Within r²SCAN, HfSn2GeO8 (space group Cmm2) (ε_[100] = -1.5%, uniaxial) is found to have a calculated E_g (direct) of 2.878 eV. Within mBJ, Cu2PbO2 (space group C2/c) is found to have a calculated E_g (direct) of 0.617 eV. As measured, it has a band gap of 1.7 eV (powder, optical measurement). Within B3LYP, fluorite SiO2 is found to have a calculated E_g (direct) of 4.035 eV. Experiment gives SiO2 (P42/mnm) an optical gap of 8.75 eV (single crystal, 290 K, optical absorption threshold). Hf3Si5C8 (space group P-4) was studied in HSE06@PBE, where its calculated E_g (direct) equals 1.301 eV. Within HSE, As2Os2O7 (space group Fd-3m) is found to have a calculated E_g (direct) of 0.322 eV. Within r²SCAN, Zn2SSe (space group P3m1) (+1.6% biaxial strain in the (0001) plane) is found to have a calculated E_g (direct) of 2.052 eV. AuBiBr4 (space group Cmmm) was studied in HSE06@PBE, where its calculated E_g (direct) equals 1.408 eV. Within r2SCAN+rVV10, Ga2SeS (space group P-6m2) (ε_[1-100] = -1.6%, uniaxial) is found to have a calculated E_g (direct) of 1.566 eV. LiCH3O3 (space group Pna21) was studied in r2SCAN+rVV10, where its calculated E_g (direct) equals 5.853 eV. Within HSE03, GeSiO4 (space group Cmmm) (ε_[100] = +1.2%, uniaxial) is found to have a calculated E_g (direct) of 4.344 eV. Within HSE06@PBE, YAlGa2N4 (space group I-4) (ε_[001] = +0.8%, uniaxial) is found to have a calculated E_g (direct) of 3.698 eV. Within PBE+D3(BJ), PdSO (space group R3m) is found to have a calculated E_g (direct) of 0.830 eV. Sn2GeSi7 (space group Cm) (+2% biaxial strain in the (010) plane) was studied in WC (remark: doubtful: the gap is so narrow that the bands may be crossed or inverted), where its calculated E_g (direct) equals 0.334 eV. Within HSE06@PBE, Al4Te2SeS (space group P3m1) (cell parameters taken from Ga4Te2SeS) is found to have a calculated E_g (direct) of 1.624 eV. GeSi2N4 (space group Cc) (biaxially strained by -1% in the (010) plane) was studied in HSE06@PBE, where its calculated E_g (direct) equals 4.811 eV. W4Se5Te3 (space group P3m1) (biaxially strained by -3.6% in the (0001) plane) was studied in PBE0@PBE, where its calculated E_g (direct) equals 2.076 eV.